At the GGA-PBEsol level, SiGeO4 [Cmmm] shows a theoretical smallest valence-to-conduction band gap at the same k-point of 3.040 eV. At the GGA-PBEsol level, Cs₄HfSnCl₁₂ [R-3m, rhombohedral] ((10-10)-plane biaxial strain: +3%, cell clamped out of plane) shows a theoretical smallest valence-to-conduction band gap at the same k-point of 2.982 eV. Measurements on unstrained SnO2 (P42/mnm) find a band gap of 3.6 eV (300 K, optical). At the HSE06@PBE level, rutile SnO2 [P42/mnm] (+0.8% biaxial strain in the (001) plane) shows a theoretical smallest valence-to-conduction band gap at the same k-point of 2.640 eV. In experiments on AgCl (Fm-3m), the smallest direct gap is 5.1 eV (roughly, at an unstated temperature, from the absorption edge). According to HSE, AgCl [P6₃mc, hexagonal] has a theoretical smallest valence-to-conduction band gap at the same k-point of 2.664 eV. According to GGA-PBEsol, ordered In₀.₂₅Ga₀.₇₅P [P-4m2, tetragonal] has a theoretical smallest valence-to-conduction band gap at the same k-point of 1.291 eV. According to GGA-PBEsol, ScCdInO₄ [R3m, rhombohedral] (+0.8% biaxial strain parallel to (0001)) has a theoretical smallest valence-to-conduction band gap at the same k-point of 1.254 eV. At the GGA-PBE level, CdHgZn₂S₄ [P3m1, trigonal] shows a theoretical smallest valence-to-conduction band gap at the same k-point of 0.842 eV. According to WC, NbSbO5 [Cc] (-1.6% biaxial strain in the (001) plane) has a theoretical smallest valence-to-conduction band gap at the same k-point of 2.172 eV. At the revPBE level, Al₄PAs₂Sb [Pm, monoclinic] (-1.5% biaxial strain parallel to (010)) shows a theoretical smallest valence-to-conduction band gap at the same k-point of 0.940 eV. As measured, Si (Fd-3m) at ambient pressure has a smallest direct gap of 3.5 eV (298 K, at zone centre). At the GGA-PBEsol level, diamond-cubic Si (under 1.5 GPa) shows a theoretical smallest valence-to-conduction band gap at the same k-point of 2.522 eV. According to RPBE, LiAgF₂ [R-3m, rhombohedral] (-1% uniaxial strain parallel to [1-100]) has a theoretical smallest valence-to-conduction band gap at the same k-point of 2.973 eV. Experiment gives Mg2SiO4 (forsterite, Pnma) a band gap of 8.7 eV (300 K, normal-incidence specular reflectance). According to PBE+U, Mg₂SiO₄ [I4/mmm, tetragonal] has a theoretical smallest valence-to-conduction band gap at the same k-point of 4.310 eV.